Calculated properties

InPtMg (space group Pnma, no. 62) was studied in r2SCAN+rVV10, where its calculated band-gap energy equals 0.00 eV.
Within DFT-PBEsol, IrMgO4 (space group P2/c, no. 13) is found to have a calculated band-gap energy of 0.00 eV.
Au2CaBa4O8 (space group I4/mmm, no. 139) was studied in DFT-HSE06, where its calculated band-gap energy equals 2.56 eV.
In4HgP4S (space group R3m, no. 160) was studied in DFT-HSE06, where its calculated band-gap energy equals 1.12 eV.
Within r2SCAN+U, MnNa2O3 (space group C2/m, no. 12) is found to have a calculated band-gap energy of 2.60 eV.
caesium thiocyanate (space group Pnma, no. 62) was studied in DFT-HSE06, where its calculated band-gap energy equals 5.52 eV.
Within DFT-HSE06, barium selenite (space group P21/m, no. 11) is found to have a calculated band-gap energy of 5.28 eV.
Within DFT-HSE06, Sn2HgMgAs4 (space group I-4, no. 82) is found to have a calculated band-gap energy of 0.46 eV.
Within r2SCAN+U, TiFeLiO4 (space group Imma, no. 74) is found to have a calculated band-gap energy of 2.18 eV.
CuGe12Si16Sb3 (space group P1, no. 1) was studied in DFT-HSE06, where its calculated band-gap energy equals 0.58 eV.
germanous oxide (space group P212121, no. 19) was studied in DFT-HSE06, where its calculated band-gap energy equals 1.68 eV.
Within DFT-HSE06, GaZn3AgS5 (space group P1, no. 1) is found to have a calculated band-gap energy of 2.86 eV.
Within DFT-HSE06, Ba2Ti3O8 (space group C2/m) is found to have a calculated band-gap energy of 4.33 eV.
Within DFT-HSE06, PrRbTe4 (space group P4/nbm, no. 125) (remark: 4f levels left out) is found to have a calculated band-gap energy of 0.83 eV.
Within an optimally tuned hybrid with spin-orbit coupling, Al2GaN3 (space group Cmc21, no. 36) is found to have a calculated band-gap energy of 5.49 eV. When Al2GaN3 (alloy, P63mc) is measured, the band gap is 4.87 eV (film, optical transmittance and reflectance).
BeRh36Ni23La12 (space group P-6m2, no. 187) was studied in DFT-PBEsol, where its calculated band-gap energy equals 0.00 eV.
TiGeO3 (space group R-3, no. 148) was studied in r2SCAN+U+rVV10, where its calculated band-gap energy equals 1.27 eV.
Within DFT-r2SCAN, AuErGe (space group P63mc, no. 186) (remark: 4f levels left out) is found to have a calculated band-gap energy of 0.00 eV.
Within HSEsol, In8Ag8Te15Se (space group C2, no. 5) is found to have a calculated band-gap energy of 0.95 eV.
Within DFT-HSE06, BePbP2 (space group I-42d) is found to have a calculated band-gap energy of 0.75 eV.
Mg2AsN3 (space group Cmc21) was studied in DFT-HSE06, where its calculated band-gap energy equals 4.14 eV.
beta-gallium sesquiselenide (space group Cc, no. 9) was studied in DFT-HSE06, where its calculated band-gap energy equals 2.12 eV. In experiments on it, the band gap is 2.28 eV (optical absorption edge).
Within DFT-HSE06, Ga7BiSi8O28 (space group P1, no. 1) is found to have a calculated band-gap energy of 4.92 eV.
Within r2SCAN+U, CoNd2BaO5 (space group Immm, no. 71) (remark: 4f levels left out) is found to have a calculated band-gap energy of 2.22 eV.
Within G0W0 with spin-orbit coupling, Bi2O2(SO3) (space group P1) is found to have a calculated band-gap energy of 3.16 eV.
Within DFT-r2SCAN, Hg3Pd2K (space group P6/mmm, no. 191) is found to have a calculated band-gap energy of 0.00 eV.
Within DFT-r2SCAN, Mn3Cu2O8 (space group C2/m, no. 12) is found to have a calculated band-gap energy of 0.78 eV.
Within DFT-r2SCAN, olivine-type GaYCaO4 is found to have a calculated band-gap energy of 4.29 eV.
Ta8Zn7MgO28 (space group C2, no. 5) was studied in r2SCANh, where its calculated band-gap energy equals 4.88 eV.
tetragonal copper cadmium germanium selenide was studied in DFT-HSE06, where its calculated band-gap energy equals 0.93 eV. In experiments on Cu2CdGeSe4 (I-42m), the band gap is 1.29 eV (stannite, 300 K, indirect).
Ba3Te2O9 (space group P63/mmc, no. 194) was studied in an optimally tuned hybrid with spin-orbit coupling, where its calculated band-gap energy equals 5.49 eV.
Mg2Ge3O8 (space group C2/m, no. 12) was studied in DFT-HSE06, where its calculated band-gap energy equals 5.37 eV.